[r²SCAN] AgCuPt (F-43m): D(E) averaged from about 0.2 eV below to about 0.2 eV above EF = 0.306 states/eV per atom, modulus of rigidity (Hill average) = 27.09 GPa, isotropic Young's modulus in the Voigt–Reuss–Hill (VRH) scheme = 76.23 GPa, elastic tensor component C11 = 175.2 GPa, elastic tensor component C12 = 117.0 GPa, elastic tensor component C44 = 25.84 GPa
[PBE0] hexagonal Li3P (P63/mmc), +2% biaxial strain in the (0001) plane: calculated energy gap = 2.04 eV
[GGA-PBEsol] AgAuSn2 (P-3m1, No. 164): direction-averaged ρλ = 10.90 10⁻¹⁶ Ω m², basal-plane resistivity scaling figure of merit (ρ0λ) = 9.740 10⁻¹⁶ Ω m², ρ0λ along c = 14.29 10⁻¹⁶ Ω m², polycrystalline Poisson's ratio ν (Hill average) = 0.375, polycrystalline P-wave velocity = 3.303 km s⁻¹, S-wave velocity of the polycrystalline material = 1.478 km s⁻¹
[GGA-PBEsol] CdPdF6 (R-3, No. 148): density = 5.072 g/cc, lattice parameter a = 5.118 Å; vs measured: density = 5.16 g/cm³ (LiSbF6 type, X-ray), a = 5.08 Å (powder)
[HSE06@PBE] anti-CdCl2-type Cs2O (R-3m): calculated smallest direct gap = 2.951 eV; vs measured: smallest direct gap = 2.2 eV (powder, 4.2 K, optical absorption)
[PET-MAD-S 1.6 (machine-learned potential)] WNbCSi (P3m1, No. 156): modulus of rigidity (Hill average) = 139.9 GPa, isotropic Young's modulus in the Voigt–Reuss–Hill (VRH) scheme = 351.8 GPa, elastic tensor component C11 = 375.4 GPa, elastic tensor component C12 = 143.9 GPa, elastic tensor component C13 = 174.1 GPa, elastic tensor component C33 = 449.2 GPa
[GGA-PBEsol] nickel selenide (P63/mmc, No. 194), in the NiS lattice: D(E) averaged from about 0.2 eV below to about 0.2 eV above EF = 0.519 states/eV per atom, average electron speed at the Fermi level = 4.604 10⁵ m/s, largest local magnetic moment (spin contribution) = 0.000 μ_B
[GGA-PBE] ordered KI0.75Cl0.25 (Pm-3m, No. 221): mean clamped-ion dielectric constant = 2.663, zero-frequency electronic refractive index (directional average) = 1.632, ne − no = 0.000
[GGA-PBE] W2CSi (P-6m2): ΔHf = 0.01 eV atom⁻¹
[GGA-PBE] B1 magnesium sulfide, at p = 5 GPa: atomic volume = 17.2 A^3/atom; vs measured: MgS (Fm-3m) at ambient pressure: volume = 17.61 Å³/atom (diffraction)
[GGA-PBEsol] rock-salt strontium oxide (Fm-3m, No. 225), +2.25% biaxial (001) strain at constant perpendicular cell length: calculated smallest direct gap = 3.298 eV; vs measured: unstrained SrO (NaCl structure, Fm-3m): smallest direct gap = 5.79 eV (2 K, at X)
[GGA-PBEsol] ordered TlIn0.5Ga0.5Se2 (I-42m, No. 121): atomic volume = 26.3 A^3/atom